## α-VSO₅ (No. 85), ferromagnetic (100) planes stacked antiferromagnetically
GGA-PBE results
remark: doubtful: it includes the strain energy of another functional's geometry
energy relative to the ferromagnetic start: -0.03 meV per V atom

## SrPbTi₂O₆ (No. 25)
GGA-PBE results
volume: 13.9 Å³ per atom

## ordered Sn₀.₇₅Si₀.₂₅O₂ (No. 71), +2.25% (001) biaxial strain, out-of-plane dimension fixed
GGA-PBE results
remark: doubtful: the gap is so narrow that the bands may be inverted
electron effective mass: 0.13 electron masses

## TaCo₂Ag (No. 225)
GGA-PBE results
volume: 13.8 Å³ per atom

## Si₂GeO₆ (No. 21), +2% isotropic strain within the (010) plane
PBE+D3(BJ) results
volume: 14.8 Å³ per atom

## ordered CdS₀.₇₅Se₀.₂₅ (No. 156)
HSE06@PBE results
theoretical band gap: 1.64 eV

## CdZnTe2 (R3m), -2% biaxial strain in the (0001) plane
HSE06@PBE results
theoretical smallest direct gap: 1.345 eV

## Ga2SeS (P63mc), +0.75% biaxial strain in the (0001) plane
revPBE+D3 results
volume: 23.8 Å³ per atom

## zirconium fluoride (ZrF₄) (No. 13)
rev-vdW-DF2 results
remark: doubtful: it relaxed to a cell whose proportions differ from the given one's by over 8%
volume: 12.3 Å³ per atom
expt.: ZrF4 (P42/m): volume 12.04 Å³/atom (293 K, diffraction)

## NaCdBO3 (C2/c)
GGA-PBEsol results
hole mass (harmonic mean over directions): 1.495 m_e

## tungsten diarsenide (WAs₂) (No. 139)
LDA (VWN)+SOC results
remark: doubtful
mean Fermi velocity: 5.036 10⁵ m/s

## Pb₃Sn₂S₅ (No. 12), strained +1.12% in shear between [100] and [010]
GGA-PBEsol results
energy relative to the unstrained cell: 0.180 meV/atom
shear stress: 0.212 GPa